Simulation summary

Q: What does GGA-PBEsol give for tetragonal ScInN2 in P4/mmm, no. 123?
A: The electron effective mass is 0.11 m_0.

Q: What does rev-vdW-DF2 give for Mo3WTe8 in Imm2 (remark: doubtful)?
A: The electron effective mass is 0.48 m_0.

Q: What does TPSS give for Na2PtO2 in Immm (-2.4% biaxial strain in the (001) plane)?
A: The electron effective mass is 0.84 m_0.

Q: What does LAK give for an ultrathin sheet of SnGePCl (+1.5% biaxial strain in its plane)?
A: The electron effective mass is 0.27 m_0.

Q: What does rVV10 give for orthorhombic Y2PF3 in Cmmm, no. 65 (at 6 GPa)?
A: The electron effective mass is 0.78 m_0.

Q: What does WC give for BaPb2S3 in P-3m1?
A: The electron effective mass is 0.23 m_0.

Q: What does DFT-LDA give for monoclinic GaAlO3 in Cm, no. 8?
A: The electron effective mass is 0.30 m_0.

Q: What does GLLB-SC give for tetragonal HfTiO4 (hafnium titanate) in P-4m2, no. 115 (at 3 GPa) (remark: doubtful)?
A: The electron effective mass is 1.55 m_0.

Q: What does DFT-LDA give for tetragonal Ga3PAs2 in I-4m2, no. 119 (on the lattice of Al3PAs2)?
A: The electron effective mass is 0.05 m_0.

Q: What does DFT-LDA give for rhombohedral Pb2ZrSnO6 in R3m, no. 160?
A: The electron effective mass is 0.34 m_0.

Q: What does MS2 give for monoclinic MgCdW2O8 in P2, no. 3 (+3.6% uniaxial strain along [001], other dimensions held)?
A: The electron effective mass is 2.64 m_0.

Task: estimate the GGA-PBEsol result for Sc2InAlO6 in R3 (-1% biaxial strain in the (0001) plane).
Answer: electron effective mass 0.52 m_0

Task: estimate the GGA-PBEsol result for tetragonal LiBGeO4 in I-4, no. 82.
Answer: electron effective mass 0.59 m_0

Experimentally, Si3N4 (amorphous) has an electron mass of 0.5 m_e (film, approximate value).
Q: What does PW91 give for beta-Si3N4 in P63/m (+2% biaxial strain in the (10-10) plane, other dimensions held)?
A: The electron effective mass is 0.50 m_0.

Q: What does PBE+D3(BJ) give for Hf2Zr2SnS10 in P-3m1 (+0.75% biaxial strain in the (0001) plane)?
A: The electron effective mass is 0.61 m_0.

Q: What does DFT-LDA give for KMgSb in P4/nmm (-4.5% biaxial strain in the (001) plane)?
A: The electron effective mass is 0.14 m_0.

Task: estimate the DFT-LDA result for monoclinic Hf3ZrS5Se3 in Pm, no. 6 (+1.5% uniaxial strain along [100]) (remark: doubtful: the gap is so narrow that the bands may be inverted).
Answer: electron effective mass 0.42 m_0

Q: What does GLLB-SC give for rhombohedral SrGeO3 (strontium metagermanate) in R32, no. 155 (at 20 GPa)?
A: The electron effective mass is 0.45 m_0.

Q: What does DFT-LDA give for orthorhombic Zn2CdTe3 in Cmc21, no. 36?
A: The electron effective mass is 0.06 m_0.

Task: estimate the GGA-PBEsol result for trigonal InAlN2 in P3m1, no. 156.
Answer: electron effective mass 0.14 m_0

Task: estimate the RPBE result for rhombohedral PbNb2O6 (lead niobate) in R3, no. 146 (+1.5% biaxial strain in the (0001) plane) (remark: doubtful).
Answer: electron effective mass 4.25 m_0

Task: estimate the GGA-PBEsol result for B-tantalum(V) oxide in C2/c, no. 15 (-1.2% biaxial strain in the (001) plane).
Answer: electron effective mass 1.50 m_0

Q: What does GGA-PBE give for β-quartz GeO2 in P6222?
A: The electron effective mass is 0.39 m_0.

Task: estimate the DFT-LDA result for trigonal PbHgSe2 in P3m1, no. 156 (remark: doubtful).
Answer: electron effective mass 0.28 m_0

Q: What does GGA-PBE give for orthorhombic HfZr3O8 in Amm2, no. 38 (+1% biaxial strain in the (010) plane, other dimensions held)?
A: The electron effective mass is 0.83 m_0.

Q: What does PBE+D3(BJ) give for monoclinic WMoS2Se2 in Pm, no. 6 (-1.5% biaxial strain in the (001) plane) (remark: doubtful)?
A: The electron effective mass is 0.50 m_0.

In the lab, Ga2O3 (alpha (corundum, rhombohedral), R-3c) shows an electron mass of 0.297 m_e (film, in the basal plane, infrared ellipsometry).
Q: What does AM05 give for alpha-Ga2O3 in R-3c (-2% uniaxial strain along [0001])?
A: The electron effective mass is 0.23 m_0.

Task: estimate the DFT-LDA result for trigonal WSSe in P3m1, no. 156.
Answer: electron effective mass 0.51 m_0

Q: What does GGA-PBE give for rhombohedral Zn5S4Se in R3m, no. 160 (-1.5% uniaxial strain along [11-20])?
A: The electron effective mass is 0.15 m_0.

Q: What does PBE+D3(BJ) give for trigonal ZrSnS2Se2 in P3m1, no. 156?
A: The electron effective mass is 0.41 m_0.

Q: What does rev-vdW-DF2 give for h-boron nitride (+1.6% uniaxial strain along [1-100])?
A: The electron effective mass is 0.52 m_0.

Q: What does GGA-PBE give for rhombohedral LiAgF2 in R-3m, no. 166 (-3% uniaxial strain along [1-100])?
A: The electron effective mass is 1.05 m_0.